Simulation summary

formula	symmetry	system	functional	remark	result	expt.
BeHg4Te5	I-4, No. 82	-	HSEsol	-	computed VBM–CBM gap 0.6 eV	-
IrCu	-	(100)-oriented slab, about 11 Å thick ({111} on the underlying cubic axes), with Pt for the outermost Cu	TASK	-	work function 5.3 eV	-
Ag4Sn	I4/m	-	PET-MAD-S 1.6 (machine-learned potential)	-	formation enthalpy 0.0 eV atom⁻¹	-
Fe5Co4Ni	P4/m, No. 83	-	PBEsol	-	formation enthalpy 0.0 eV atom⁻¹	-
Ba2SrZn3O6	C2, No. 5	-	MACE-MPA-0 (machine-learned potential)	-	formation enthalpy -2.2 eV atom⁻¹	-
Pt2AgB	P21/m	-	AM05	doubtful: it includes the strain energy of another functional's geometry	formation enthalpy -0.2 eV atom⁻¹	-
InGa3Al2N6	P31m, No. 157	carbon-for-nitrogen substitution (next to 1 Al and 3 Ga), 1 in 18	HSE06	-	computed largest spacing between adjacent energy levels near the Fermi level 2.499 eV; computed gap between the highest occupied and lowest unoccupied levels 0.000 eV; total spin magnetic moment of the cell 1 Bohr magnetons; largest on-site spin moment 0.262 Bohr magnetons	-
Hf4S3Se5	P3m1	Te substituting for Se (site 4 of 5), 1 in 20	LDA	doubtful: it includes the strain energy of another functional's geometry	ΔE_sub 0.9 eV	-
Co2MoSi3	R3m	(11-20) surface, 9.5 Å film	r2SCAN	-	EA 4.7 eV	-
orthorhombic PtSi	Pnma	-	r2SCAN+rVV10+SOC	-	V/N 15 Å^3/atom	volume 14.79 Å³/atom (diffraction)
TaPd	P4/nmm	(110) surface, 11.6 Å film	LDA	doubtful: it includes the strain energy of another functional's geometry	surface energy 2.4 J/m^2	-
Ca2NiAgC	P4/mmm, No. 123	neutral missing silver atom, 30-atom cell, from the pure elements	PBEsol	-	defect formation enthalpy ΔHf 0.4 eV	-